PBEsol predicts that ZrOsSi [P-62m] has a volume of 15.7 Å³/atom.

vdW-DF-C09 predicts that Rb2LiBi [#63] (-1% biaxial strain in the (001) plane) has a volume of 39.3 Å³/atom.

HSE06 gives Ga2PSb [#26] a volume of 24.3 Å³/atom.

PET-OMat-S (machine-learned potential) gives Cs2HgBr [#63] a volume of 53.4 Å³/atom.

N12 gives Ba2SeTe [P4/mmm] a volume of 39.4 Å³/atom.

PET-OMat-S (machine-learned potential) gives CaCuB [#187] a volume of 16.1 Å³/atom.

HSE06 predicts that CoPdNi2N [P4/mmm] has a volume of 11.3 Å³/atom.

SevenNet-0 (machine-learned potential) gives InSn [P4/mmm] a volume of 27.7 Å³/atom.

r²SCAN predicts that Mn2FePb [#123] (remark: doubtful) has a volume of 16.9 Å³/atom.

LDA gives MgPb2SnS4 [#10] a volume of 22.6 Å³/atom.

As measured, BN (F-43m) has a volume of 5.91 Å³/atom (diffraction). BEEF-vdW predicts that BN [Fmm2] (remark: doubtful: it relaxed to a cell whose proportions differ from the given one's by over 8%) has a volume of 10.0 Å³/atom.

Experimentally, Mg2GeO4 (Fd-3m) has a volume of 10.01 Å³/atom (diffraction). rigid-ion Morse (force field) predicts that Mg2GeO4 [#36] has a volume of 9.6 Å³/atom.

MACE-MPA-0+D3(BJ) (machine-learned potential) predicts that Al2S3 [#12] (-3% biaxial strain in the (001) plane) has a volume of 21.0 Å³/atom.

CHGNet 0.3.0 (machine-learned potential) predicts that Nb2GaC MAX phase [P63/mmc] (+2.4% biaxial strain in the (10-10) plane) has a volume of 14.9 Å³/atom.

r²SCAN gives Sc2S3 [R-3] (at 1.5 GPa) a volume of 21.3 Å³/atom.

MACE-MPA-0 (machine-learned potential) gives SrMg2Ti2O7 [Imm2] (-2% uniaxial strain along [100]) a volume of 11.6 Å³/atom.

When unstrained PbSe (Fm-3m) is measured, the volume is 28.45 Å³/atom (120 K, diffraction). N12 predicts that rock-salt PbSe (-2.4% uniaxial strain along [111]) has a volume of 28.8 Å³/atom.

SCAN predicts that CsAgO2 [#47] has a volume of 19.5 Å³/atom.

MS-B86bl gives MgRhNiIn [#216] a volume of 15.2 Å³/atom.

HSE12+SOC predicts that NiCuAl2 [P3m1] has a volume of 13.4 Å³/atom.

In the lab, unstrained SiO2 (P3221) shows a volume of 13.03 Å³/atom (diffraction). r²SCAN predicts that alpha-quartz SiO2 [P3221] (-2% biaxial strain in the (0001) plane) has a volume of 12.2 Å³/atom.

Experiment gives unstrained AlN (P63mc) a volume of 10.43 Å³/atom (diffraction). LDA gives AlN (-1% uniaxial strain along [0001]) a volume of 10.2 Å³/atom.

MS1 gives BaPdTe [F-43m] a volume of 29.9 Å³/atom.

r²SCAN predicts that BeZnSe2 [#115] (+1% uniaxial strain along [001]) has a volume of 20.0 Å³/atom.